Computed values

Formula & Symmetry & Case & expt. & Functional & Remark & Result \\
\hline
Nb₂Si & I4/mcm, No. 140 & - & - & vdW-DF-cx & - & calculated energy gap 0.0 eV \\
V₂Ru₃In & P4/mmm, No. 123 & - & - & vdW-DF3-opt1 & - & near-Fermi-level density of states (DOS, window half-width ≈ 0.4 eV) 0.981 states/eV per atom \\
BaCrO₄ & I4₁/amd, No. 141 & - & BaCrO4 (Pnma): volume 15.38 Å³/atom (diffraction) & PET-OMat-S (machine-learned potential) & - & mean atomic volume 18 Å^3/atom \\
Cd₃SeTe₂ & P2, No. 3 & neutral selenium-on-tellurium antisite defect (site 1 of 3), 24-atom cell, from the pure elements & - & r2SCAN-L & doubtful: it includes the strain energy of another functional's geometry & formation enthalpy -0.3 eV \\
SrLaTeSe & R3m & - & - & PET-OMat-S (machine-learned potential) & - & stiffness matrix element C44 38.94 GPa; Poisson's ratio ν_H in the Hill approximation 0.267; polycrystalline longitudinal sound velocity 3.828 km/s; isotropic aggregate V_S 2.158 km/s; elastic Debye temperature θ_D 224.0 K \\
Ba₂SrTeO₆ & R-3, No. 148 & silver atom occupying a strontium lattice site, 1 in 4 & - & LDA & - & net spin magnetization integrated over the cell 0.998 μ_B; maximum local spin moment 0.323 μ_B \\
InGaSSe & R3m, No. 160 & - & - & CAM-B3LYP & - & calculated maximum gap around the Fermi energy 3.883 eV; calculated E_LUMO − E_HOMO 3.883 eV \\
SrSn₂Te₃ & Immm, No. 71 & (010)-oriented surface, 9.6 Å film & - & HSE06 & - & mean nearest-neighbour distance 3.153 angstrom; height difference between the highest and lowest nuclei in the film 6.520 angstrom; minimum interatomic distance 3.043 angstrom \\
stannite-type Cu₂CdSiTe₄ & - & cobalt atom occupying a copper lattice site, 1 in 8 & - & HSE06 & - & calculated E_LUMO − E_HOMO 0.603 eV; net spin magnetization integrated over the cell 2 μ_B; maximum local spin moment 1.903 μ_B \\
WCr₄ & I4/m, No. 87 & (110)-oriented surface, 9.2 Å film & - & r²SCAN & - & work function 3.9 eV \\
Ta₄Pt₄SiGe₃ & Pm, No. 6 & - & - & r²SCAN & - & mean atomic volume 16 Å^3/atom \\
Sr₃Au₂Ga₄ & C2/m, No. 12 & (010)-oriented surface, 4.5 Å film & - & r²SCAN & - & near-Fermi-level density of states (DOS, window half-width ≈ 0.2 eV) 0.387 states/eV per atom \\
ScZrPSe & R3m & neutral P-on-Se antisite, 52-atom cell & - & PBEsol & - & near-Fermi-level density of states (DOS, window half-width ≈ 0.4 eV) 0.328 states/eV per atom \\
Ta2SiGe3 & Amm2 & - & - & LDA & doubtful: it includes the strain energy of another functional's geometry & enthalpy of mixing ΔH_mix from the I4/mmm end members TaGe₂ and TaSi₂ 14.20 meV per atom \\
LaIrZn & P31m, No. 157 & gallium atom occupying a zinc lattice site, 1 in 9 & - & PBEsol & - & near-Fermi-level density of states (DOS, window half-width ≈ 0.4 eV) 0.514 states/eV per atom \\
WMoS₃Se & Cm, No. 8 & neutral molybdenum vacancy, 36-atom cell & - & LDA & - & calculated maximum gap around the Fermi energy 0.635 eV; calculated E_LUMO − E_HOMO 0.000 eV \\